DFT results

alpha-quartz SiO2(0001) surface, 7.3 Å slab by PBE+D4 => EA 4.69 eV; vs lab value: SiO2 (amorphous): electron affinity = 0.9 eV (298 K)
orthorhombic Mg2Hg (Pnma, no. 62) by GGA-PBEsol => a 6.116 Å, cell length b 4.615 Å, cell length c 8.802 Å, theoretical density 6.662 g/cm³, average distance from each atom to its closest neighbor 2.878 Å, smallest interatomic separation 2.860 Å; vs lab value: a = 6.219, b = 4.617, c = 8.799 Å (diffraction, on the paper's own axes)
orthorhombic FeCoB2 (Pmn2_1, no. 31), neutral Co-on-B antisite defect (site 2 of 2), cell size N_atoms = 32 by r²SCAN (remark: doubtful) => electronic DOS in a window of about ±0.4 eV centered on the Fermi energy 0.524 states/eV per atom, spin polarization near E_F -37.17 %, M_tot per cell 14.29 μB, maximum atom-resolved spin moment 2.095 μB
β-MnO2 (P4_2/mnm, no. 136), neutral O interstitial, supercell size: 24 atoms, chemical potential limit: Mn-rich by r2SCAN+rVV10 (remark: doubtful: it includes the strain energy of another functional's geometry) => formation energy E_f 9.03 eV
Mg2TiSnO6 (R3), neutral H interstitial, 40-atom cell, from the pure elements by GGA-PBEsol => formation energy E_f 1.35 eV
TiSSe (P63mc), sheet, 1 layer by optB88-vdW (remark: doubtful) => E_vac − E_F 5.59 eV
HfSTe, neutral Te vacancy in a sheet, under +2% of biaxial strain in its plane, 36-atom cell, from the pure elements by MACE-MPA-0 (machine-learned potential) => formation energy E_f 1.60 eV
MgCu2ZrC2 (P4/mmm) by GGA-PBE => elastic stiffness c33 362.5 GPa, elastic stiffness c44 48.80 GPa, Poisson's ratio ν_H in the Hill approximation 0.290
rock-salt SrO(110) surface, 5.4 Å slab by GGA-PBE => theoretical lowest direct bandgap 1.108 eV; vs lab value: SrO (Fm-3m): smallest direct gap = 5.79 eV (at X, at an unstated temperature, by optical measurements, on a single crystal)
FeCoNi, (001) slab, thickness: approx. 12 Å, indexing: ordered cell, substitution: Ru for outermost Fe by GGA-PBE => E_vac − E_F 5.19 eV
orthorhombic CoNiSi2(110) surface (Pmm2, no. 25), 8.7 Å slab by r²SCAN => E_vac − E_F 4.95 eV
trigonal KRbAl2Ge2O8 (P3, no. 143) by GGA-PBE => volume per atom 16.3 Å^3/atom
BiSb3Se2Te4 (Cm), sheet, 1 layer by PBE+D3(BJ) => cleavage energy E_cl 0.44 J/m^2
Mg2ZnSi3N6 (Cm) by PET-OMat-S+D3(BJ) (machine-learned potential) => bulk modulus B_0 161 GPa
rhombohedral ordered Al0.5In0.5N(11-20) surface (R-3m, no. 166), 9.2 Å slab by r²SCAN => VBM depth below vacuum 4.50 eV
NbRu2Al (Fm-3m), (110) surface, 6.5 Å film by r2SCAN+rVV10 => electronic DOS in a window of about ±0.2 eV centered on the Fermi energy 0.677 states/eV per atom